Calculated properties

| Crystal | Space group | Case | experiment | Theory | Remark | Work function [eV] |
|---|---|---|---|---|---|---|
| CrNbCN | R3m | (11-20) surface, 6.1 Å film | - | r²SCAN | doubtful | 4.0 |
| tetragonal Mg₆AgAl | I4/mmm, tetragonal | (100) surface plane, 4.5 Å film | - | SG4 | doubtful | 3.7 |
| orthorhombic La₃Al₂Sn₂ | Immm, orthorhombic | (010) surface plane, 9.1 Å film | - | r²SCAN | - | 3.5 |
| TaSe2 | Cmce | sheet, 1 layer | TaSe2 (P63/mmc): work function = 5.5 eV (film, 4 layers, in-situ ultraviolet photoemission) | rev-vdW-DF2 | - | 5.6 |